Simulation summary

| formula | symmetry | case | theory | result | lab value |
|---|---|---|---|---|---|
| BaLa5S8 | I-4 | - | r2SCAN | stiffness matrix element C33 125.7 GPa; stiffness matrix element C44 31.91 GPa; polycrystalline Poisson's ratio ν (Hill average) 0.299; polycrystalline P-wave velocity 4.683 km/s; transverse wave speed c$_{T}$ in a polycrystalline solid 2.509 km/s; θ$_{D}$ from elastic constants 286.0 K | - |
| tetragonal ZrPd | P4/nmm, #129 | in the unit cell of NbPd | HSE06 | stiffness matrix element C33 324.3 GPa; stiffness matrix element C44 96.50 GPa; polycrystalline Poisson's ratio ν (Hill average) 0.364 | - |
| Mg3Cu2In2 | R-3m | - | r2SCAN | stiffness matrix element C33 80.72 GPa; stiffness matrix element C44 27.01 GPa; polycrystalline Poisson's ratio ν (Hill average) 0.321; polycrystalline P-wave velocity 4.190 km/s; transverse wave speed c$_{T}$ in a polycrystalline solid 2.151 km/s; θ$_{D}$ from elastic constants 268.6 K | - |
| trigonal MgSb$_{2}$O$_{6}$ | P$\bar{3}$1m, #162 | - | vdW-DF2 | stiffness matrix element C33 134.5 GPa; stiffness matrix element C44 49.45 GPa; polycrystalline Poisson's ratio ν (Hill average) 0.271; polycrystalline P-wave velocity 5.910 km/s; transverse wave speed c$_{T}$ in a polycrystalline solid 3.315 km/s; θ$_{D}$ from elastic constants 473.1 K | - |
| tetragonal Nb$_{5}$Se$_{4}$ | I4/m, #87 | in the unit cell of Hf$_{5}$Se$_{4}$ | PBEsol | stiffness matrix element C33 137.9 GPa; stiffness matrix element C44 56.62 GPa; polycrystalline Poisson's ratio ν (Hill average) 0.192; polycrystalline P-wave velocity 4.206 km/s; transverse wave speed c$_{T}$ in a polycrystalline solid 2.598 km/s; θ$_{D}$ from elastic constants 311.5 K | unstrained Nb5Se4 (I4/m): Debye temperature = 298 K (polycrystal, calorimetric, low-temperature heat capacity) |
| tetragonal BePbN$_{2}$ | I$\bar{4}$2d, #122 | in the unit cell of BeGeN$_{2}$ | HSE06 | stiffness matrix element C33 448.0 GPa; stiffness matrix element C44 152.7 GPa; polycrystalline Poisson's ratio ν (Hill average) 0.393; polycrystalline P-wave velocity 6.701 km/s; transverse wave speed c$_{T}$ in a polycrystalline solid 2.815 km/s; θ$_{D}$ from elastic constants 453.6 K | - |
| Ti2N2S | P-3m1 | - | PBEsol | stiffness matrix element C33 292.0 GPa; stiffness matrix element C44 106.4 GPa; polycrystalline Poisson's ratio ν (Hill average) 0.297; polycrystalline P-wave velocity 8.239 km/s; transverse wave speed c$_{T}$ in a polycrystalline solid 4.431 km/s; θ$_{D}$ from elastic constants 646.2 K | - |
| tetragonal TiMo$_{2}$Al$_{2}$ | P4/mbm, #127 | - | r2SCAN | stiffness matrix element C33 314.3 GPa; stiffness matrix element C44 127.3 GPa; polycrystalline Poisson's ratio ν (Hill average) 0.233; polycrystalline P-wave velocity 7.222 km/s; transverse wave speed c$_{T}$ in a polycrystalline solid 4.263 km/s; θ$_{D}$ from elastic constants 564.4 K | - |